DFT results

NbRhAl2 [P4/mmm] was studied in r2SCAN-L, where its formation energy per atom equals -0.71 eV atom⁻¹.
Within DFT-PBEsol, CuCdGaS3 [Cm] (-1.5% biaxial strain in the (001) plane) is found to have a volume of 20.0 Å³/atom.
Within r2SCAN+SOC, ordered CsPbI2Cl0.5Br0.5 [Amm2] is found to have a hole effective mass m_h* harmonically averaged over directions of 0.170 m_0.
PdNiF6 [R-3] (+1.5% shear strain between [0001] and [11-20]) was studied in PBEsol+DMFT, where its maximum PM-phase persistent d-shell moment equals 1.907 μB and its highest instantaneous on-site magnetic moment of the d electrons equals 1.934 μB.
Within GW (G0W0 from HSE06), Ca2PtO4 [Cmmm] is found to have a calculated direct gap E_g,dir of 4.233 eV.
As measured, Sr2P2O7 (Pna21) has a volume of 14.42 Å³/atom (diffraction). Sr2P2O7 [C2/m] was studied in r2SCAN+D3(BJ), where its volume equals 14.6 Å³/atom.
Within r2SCAN+D4, Li2CaOSe [P4/mmm] is found to have a volume of 15.3 Å³/atom.
TaReS2Se2 [P3m1] was studied in HSE06+D3(BJ), where its density of states within about 0.2 eV of the Fermi energy equals 0.512 states/eV per atom.
YTiNO2 [I2_12_12_1] was studied in mBEEF, where its electron band mass equals 0.84 m_0.
Ba2InO3Br [P4/nmm] (-2% (001) biaxial strain) was studied in r2SCAN+D3(BJ), where its frequency of the lowest Γ-point optical mode (negative values denote imaginary frequencies) equals 39.54 1/cm, its ε_∞ (isotropic average) equals 3.977, its static refractive index n(0) averaged over directions equals 1.994 and its optical anisotropy Δn (n_e − n_o) equals -0.003.
Within DFT-HSE06, CaIr2SiP [I4mm] is found to have a calculated E_g of 0.00 eV.
Within DFT-r2SCAN, InAl2NAs2 [P3m1] ((0001) in-plane biaxial strain of +3%, no out-of-plane cell relaxation) is found to have an average nearest-neighbor distance of 2.247 Å, a shortest As–X distance (X in the first shell) of 2.449 Å and a distance from arsenic to the furthest atom in its first coordination sphere of 2.656 Å.
GdSiO [C2/m] was studied in DFT-HSE06, where its formation energy per atom equals -2.19 eV atom⁻¹.
Within DFT-r2SCAN, TiPd3Si8 [Pm-3m] is found to have a frequency of the lowest Γ-point optical mode (negative values denote imaginary frequencies) of -121.1 1/cm.
Within DFT-PBEsol, ordered Ta2.5Nb0.5IrNi2 [I4/mmm] is found to have a volume of 14.5 Å³/atom.
Within DFT-PBEsol, FeAl2Si [P63/mmc] is found to have a density of states within about 0.2 eV of the Fermi energy of 0.360 states/eV per atom.